DFT results

Crystal, Symmetry, Functional, Theoretical bandgap energy [eV], expt.
TlCl₂, "I4₁/a, #88", hybrid DFT (HSE06), 2.97, -
BiCd₂GaO₆, "R3, #146", DFT (r2SCAN), 0.95, -
Na₂CoIrS₄, "R3̄m, #166", r²SCAN+rVV10, 0.76, -
CaIrP, "Pnma, #62", DFT (r2SCAN), 0.00, -
ZrIr₅AuAl₃, "P4/mmm, #123", DFT (r2SCAN), 0.00, -
RaCuN, Cmcm, hybrid DFT (HSE06), 0.12, -
C₁₁H₉O₁₀, "P3̄, #147", DD-r²SCANH, 8.12, -
BaSrTi₂O₆, "R3m, #160", hybrid DFT (HSE06), 3.73, "Ba0.5Sr0.5TiO3 (alloy, Pm-3m): optical gap 3.2 eV (film, spin-coated at 8000 rpm on Si, annealed at 850 C, Tauc plot from reflectance)"
LiAlSe₂, "Pna2₁, #33", DD-RSH-CAM with spin-orbit coupling, 4.91, "band gap 3.6 eV (powder, optical band gap)"
NbGeSb, "P4/nmm, #129", DFT (r2SCAN), 0.00, -
Ti₂InB₂, "P6̄m2, #187", DFT (PBE), 0.00, -
anhydrite (CaSO₄), "Cmcm, #63", r²SCAN+rVV10, 6.91, -
Cu2MnIn, Fm-3m, DFT (r2SCAN), 0.00, -
Tl₃AsS₄, "R3m, #160", hybrid DFT (HSE06), 2.01, Tl3AsS4 (Pnma): band gap 1.8 eV
Sc₃TiGeAs₃, "Pm3̄m, #221", r²SCAN+rVV10, 0.00, -
La₃Au₄Ge₄, "Immm, #71", DFT (r2SCAN), 0.00, -
CsInO₂, "I4̄2d, #122", DD-r²SCANH with spin-orbit coupling, 4.67, -
La₂OsSiAs, "P4/nmm, #129", DFT (r2SCAN), 0.00, -
Li₂CaO₂, "P3̄m1, #164", DD-r²SCANH, 7.67, -
AlO(OH), Pmn21, GW (G₀W₀@r²SCAN), 9.47, -
Sr₇Cu₄S₄, "P3̄m1, #164", DFT (PBE), 0.00, -
NbO₂F, "Amm2, #38", hybrid DFT (HSE06), 3.25, "NbO2F (alloy, Pm-3m): band gap 3.29 eV (UV-vis diffuse reflectance)"
Hg₃Te₂Cl₂, "I2₁3, #199", hybrid DFT (HSE06), 2.78, band gap 2.6 eV
Hf₂Al₅, "Cmcm, #63", DFT (r2SCAN), 0.00, -
SrAgSF, "Ibca, #73", DFT (r2SCAN), 2.71, -
CaYAlO₄, "I4mm, #107", an optimally tuned hybrid with spin-orbit coupling, 6.11, -
CaCu2S2, P-3m1, hybrid DFT (HSE06), 2.48, -
Hg₂TiO₄, "Fddd, #70", hybrid DFT (HSE06), 3.34, -
La₃O₄I, "P4/mmm, #123", hybrid DFT (HSE06), 4.02, -
Tl2TiTeO6, R3, hybrid DFT (HSE06), 2.10, -
Hf(HPO3)2, P21/c, r²SCAN+rVV10, 5.97, -
Sr₃GaP₃, "Cmce, #64", hybrid DFT (HSE06), 1.40, -